First-principles data

formula  space group  case  theory  remark  result  experiment
B2 AlRu  Pm3̄m  on the lattice of TiRu  PET-MAD-S 1.6 (machine-learned potential)  -  VRH shear modulus G 76.36 GPa; Hill-averaged Young's modulus 194.2 GPa; C11 222.4 GPa; C12 101.5 GPa; C44 89.29 GPa; ν_VRH 0.272  unstrained AlRu (Pm-3m): shear modulus 106 GPa (polycrystal, experimental column of Table 8), Young's modulus 267 GPa, Poisson's ratio 0.28 (polycrystal, experimental column of Table 8)
calcium iodide (CaI₂)  Pnnm  -  DFT-LDA  -  V/N 37.5 Å^3/atom  -
Lu4S5O  Cm  -  DFT (PBE)  -  hole effective mass mh* harmonically averaged over directions 0.490 m0  -
BiSb3Te6  -  sheet, +3% biaxial strain in its plane  HSEsol  -  calculated electronic band gap 0.76 eV  -
ordered Cd₀.₅Zn₀.₅S₀.₅Se₀.₅  Pmm2  +0.75% biaxial strain in the (100) plane  Stillinger-Weber (force field)  -  E(ε) − E(0) 1.044 meV atom⁻¹; average in-plane stress (tensile positive) 0.934 GPa  -
Ni₃Pt intermetallic  P6̄m2  -  MACE-MPA-0 (machine-learned potential)  -  E_f 0.05 eV per atom  -
ordered Hf₀.₂₅Zr₀.₇₅N  P4/mmm  +2.4% biaxial strain in the (001) plane, other dimensions held  DFT (PBE)  -  DOS(EF) 0.333 states/eV per atom; average in-plane stress (tensile positive) 13.01 GPa  -
H4NF  P63mc  -  DFT (PBE)  -  static εr 4.0  -
GeSi7  P-4m2  -3% biaxial strain in the (001) plane, other dimensions held  GFN1-xTB (tight binding)  -  E(ε) − E(0) 26.12 meV atom⁻¹; average in-plane stress (tensile positive) -6.785 GPa  -
ordered MgMnS₀.₅Se₀.₅Te  P4mm  -  rev-vdW-DF2  not the ground state  E_f -0.60 eV per atom  -
tantalum manganese cobalt boride (Ta₃Mn₂Co₅B₅)  Pmmn  -  DFT (PBE)  -  maximum atom-resolved spin moment 1.710 Bohr magnetons  -
HfSeTe  -  nanosheet, +2% biaxial strain in its plane  DFT (PBE)  -  E(ε) − E(0) 5.805 meV atom⁻¹; mean normal membrane stress (tension positive) 1.195 N/m  -
wolframite-type scandium tantalate  -  +3% uniaxial strain along [001], other dimensions held  DFT (r2SCAN)  doubtful  E(ε) − E(0) 9.838 meV atom⁻¹  -
AlVO2Se2  P-6m2  -  DFT-LDA  -  maximum atom-resolved spin moment 0.388 Bohr magnetons  -
SnGe₂S₃  I4/mmm  -  DFT (PBE)  -  E_f -0.26 eV per atom  -
magnesium copper oxide (MgCu₄O₅)  P6₃mc  -  DFT (PBEsol)  -  magnetic moment 0.01 μB/atom  -